Calculated properties

We ran r2SCAN meta-GGA on YIrSn [No. 189] and found that its cell volume per atom is 21 A^3/atom.
We ran r2SCAN meta-GGA on Rb2In2HfO6 [C2/m] and found that its cell volume per atom is 17 A^3/atom.
We ran r2SCAN+rVV10 on Ba$_{2}$Bi$_{2}$O$_{5}$ [No. 15] and found that its cell volume per atom is 20 A^3/atom.
When KBa$_{3}$IO$_{7}$ [No. 160] (treated as non-magnetic) is calculated with r2SCAN+rVV10, the cell volume per atom is 21 A^3/atom.
When lucabindiite (KAs$_{4}$O$_{6}$Cl) is calculated with vdW-DF3-opt2, the cell volume per atom is 18 A^3/atom. In the lab, it shows a volume of 17.68 Å³/atom (diffraction).
When CsLiLu$_{2}$O$_{4}$ [No. 160] is calculated with r2SCAN meta-GGA, the cell volume per atom is 15 A^3/atom.
When U3Si2 [P4/mbm] is calculated with r2SCAN meta-GGA, the cell volume per atom is 22 A^3/atom.
We ran r2SCAN meta-GGA on HfZr2 [Cmcm] and found that its cell volume per atom is 23 A^3/atom.
We ran r2SCAN meta-GGA on Y$_{2}$Ru$_{2}$Al [No. 64] and found that its cell volume per atom is 20 A^3/atom.
We ran r2SCAN+rVV10 on BaCd$_{2}$Sb$_{2}$ [No. 164] and found that its cell volume per atom is 32 A^3/atom.
We ran DFT (PBE) on YSn2 [Cmcm] and found that its cell volume per atom is 27 A^3/atom.
We ran DFT (PBEsol) on SrAlSi [No. 194] and found that its cell volume per atom is 24 A^3/atom.
We ran r2SCAN meta-GGA on SnBO$_{3}$ [No. 148] and found that its cell volume per atom is 12 A^3/atom.
We ran r2SCAN+rVV10 on MgInAlO$_{4}$ [No. 10] and found that its cell volume per atom is 11 A^3/atom.
We ran r2SCAN meta-GGA on CaW$_{2}$Al$_{4}$ [No. 139] and found that its cell volume per atom is 17 A^3/atom.
We ran vdW-DF-cx on AcInI [P-3m1] and found that its cell volume per atom is 38 A^3/atom.
We ran DFT (PBE) on Pt$_{7}$Au$_{2}$Cd$_{3}$ [No. 10] and found that its cell volume per atom is 17 A^3/atom.
When CaSc$_{2}$S$_{4}$ [No. 227] is calculated with r2SCAN meta-GGA, the cell volume per atom is 24 A^3/atom. In experiments on CaSc2S4 (Pnma), the volume is 20.63 Å³/atom (diffraction).
We ran r2SCAN meta-GGA on Cs$_{4}$Zr$_{6}$SbTe$_{11}$ [No. 6] and found that its cell volume per atom is 37 A^3/atom.
We ran r2SCAN+rVV10 on PrZrGe [I4/mmm] and found that its cell volume per atom is 25 A^3/atom.
When MgTeO$_{3}$ [No. 62] is calculated with r2SCAN+rVV10, the cell volume per atom is 12 A^3/atom.
When Ga$_{2}$SiO$_{5}$ [No. 2] is calculated with DFT (PBEsol), the cell volume per atom is 10 A^3/atom.
We ran r2SCAN+rVV10 on 2H-LiNbS2 [P63/mmc] and found that its cell volume per atom is 16 A^3/atom. Experiment gives LiNbS2 (P63/mmc) a volume of 15.49 Å³/atom (diffraction).
When KAlSi [No. 129] is calculated with DFT (PBE), the cell volume per atom is 25 A^3/atom.